With DFT-r2SCAN, we obtain for Zr$_{3}$NbN$_{4}$ (space group C2/m) a theoretical band gap of 0.00 eV.

Calculations on MgZnSeS (space group P3m1) with DFT-HSE06 yield a theoretical band gap of 3.05 eV.

With r2SCAN+rVV10, we obtain for Li$_{2}$Ag$_{4}$PbBr$_{8}$ (space group C2/m) a theoretical band gap of 1.73 eV.

With DFT-HSE06, we obtain for HfOS (space group P213) a theoretical band gap of 4.01 eV.

Calculations on CsPrZnSeS$_{2}$ (space group Cmcm) with DFT-HSE06 (remark: 4f levels left out) yield a theoretical band gap of 3.31 eV.

Calculations on Li6BaBi2Te (space group R3m) with HSE06+D3 yield a theoretical band gap of 0.89 eV.

Calculations on GaAlN$_{2}$ (space group P3m1) with DFT-HSE06 yield a theoretical band gap of 4.21 eV.

With DFT-HSE06, we obtain for MgIr$_{2}$O$_{4}$ (space group Fd$\bar{3}$m) a theoretical band gap of 2.92 eV.

With G0W0 with spin-orbit coupling, we obtain for BaMg2Ga2N4 (space group Cm) a theoretical band gap of 3.45 eV.

With r2SCAN+rVV10, we obtain for GaGeAsSe (space group R3m) a theoretical band gap of 0.61 eV.

With DFT-HSE06, we obtain for Ge$_{2}$As$_{2}$S$_{7}$ (space group P2$_{1}$/c) a theoretical band gap of 3.15 eV.

With DFT-HSE06, we obtain for AgAuAs$_{2}$Te$_{2}$ (space group P2$_{1}$/c) a theoretical band gap of 0.82 eV.

With DFT-HSE06, we obtain for B$_{9}$C$_{2}$N$_{9}$ (space group R3m) a theoretical band gap of 2.63 eV.

Calculations on CsZnScS$_{3}$ (space group Cmcm) with r2SCAN+rVV10 yield a theoretical band gap of 2.43 eV.

With DFT-r2SCAN, we obtain for ScZr$_{2}$Nb$_{5}$Cu$_{4}$ (space group P4/mmm) a theoretical band gap of 0.00 eV.

With DFT-HSE06, we obtain for double perovskite Sr$_{2}$AlTaO$_{6}$ (space group Fm$\bar{3}$m) a theoretical band gap of 5.28 eV.

Calculations on Ag$_{2}$InBS$_{4}$ (space group I$\bar{4}$) with DFT-HSE06 yield a theoretical band gap of 2.15 eV.

With r2SCANh, we obtain for KPaO3 (space group R-3c) a theoretical band gap of 4.48 eV.

Calculations on InPb2Bi (space group I4/mmm) with DFT-r2SCAN yield a theoretical band gap of 0.00 eV.

With r2SCAN+rVV10, we obtain for CuZn2 (space group Cmcm) a theoretical band gap of 0.00 eV.

With DFT-HSE06, we obtain for Pb$_{7}$Sb$_{2}$F$_{20}$ (space group P$\bar{1}$) a theoretical band gap of 5.60 eV.

With r2SCAN+rVV10, we obtain for 1T-SnSe$_{2}$ a theoretical band gap of 0.90 eV. When it is measured, the band gap is 0.97 eV (trigonal).

Calculations on V$_{3}$B$_{8}$ (space group Fmmm) with DFT-r2SCAN yield a theoretical band gap of 0.00 eV.

Calculations on Pb$_{10}$Hf$_{3}$Sn$_{7}$O$_{30}$ (space group R3) with DFT-HSE06 yield a theoretical band gap of 3.94 eV.

Calculations on Sc$_{4}$In$_{2}$O$_{9}$ (space group P321) with DFT-HSE06 yield a theoretical band gap of 4.69 eV.

With HSE06+D3, we obtain for Hf$_{2}$CS$_{2}$ (space group R$\bar{3}$m) a theoretical band gap of 0.00 eV.

With DFT-HSE06, we obtain for Ca$_{2}$HgSi (space group Fm$\bar{3}$m) a theoretical band gap of 0.09 eV.

With HSE06+D3, we obtain for Ba$_{2}$Mg$_{3}$CdAs$_{4}$ (space group C222) a theoretical band gap of 0.91 eV.

Calculations on Na7BiMg2HgTeO12 (space group P2) with DFT-HSE06 yield a theoretical band gap of 2.77 eV.

With DFT-HSE06, we obtain for Li$_{2}$Ba$_{2}$(SO$_{4}$)$_{3}$ (space group P2$_{1}$3) a theoretical band gap of 7.59 eV.

Calculations on BeGa2O4 (space group Pnma) with DFT-r2SCAN yield a theoretical band gap of 4.30 eV.

With DFT-HSE06, we obtain for wurtzite BeTe a theoretical band gap of 2.90 eV. When BeTe (zincblende, F-43m) is measured, the band gap is 2.7 eV.